WOF4 (space group P-1) / DFT (PBE) (remark: it relaxed far from the starting structure) / calculated E_gap 4.59 eV
chalcopyrite InAgTe2, on the r2SCAN+rVV10 structure / r²SCAN+rVV10 with independent particles and G0W0's gap / electronic dielectric constant 9.00; vs experiment: electronic permittivity = 11.9 (298 K)
Mg10Si3O18H4 (space group Pnn2) / BLYP / G (polycrystalline average) 83.3 GPa / effective isotropic Young modulus Y 206 GPa / Poisson's ratio of a randomly oriented polycrystal 0.238 / elastic constant C11 242 GPa / elastic constant C12 55.0 GPa / elastic constant C13 86.9 GPa; vs experiment: Mg10Si3O18H4 (superhydrous B, Pnnm): shear modulus = 96.99 GPa (Hill average of single-crystal elastic constants), Poisson's ratio = 0.24 (Hill average of single-crystal elastic constants)
clathrate-I Au3Ba4Ge20 / r²SCANh / atomic volume 23.4 Å³/atom; vs experiment: volume = 23.32 Å³/atom (diffraction)